DFT results

Within r2SCAN meta-GGA, orthorhombic Y₄GaSbS₉ (No. 41) is found to have a volume of 22.1 Å³ per atom. Measurements on Y4GaSbS9 (Aea2) find a volume of 21.67 Å³/atom (293 K, diffraction).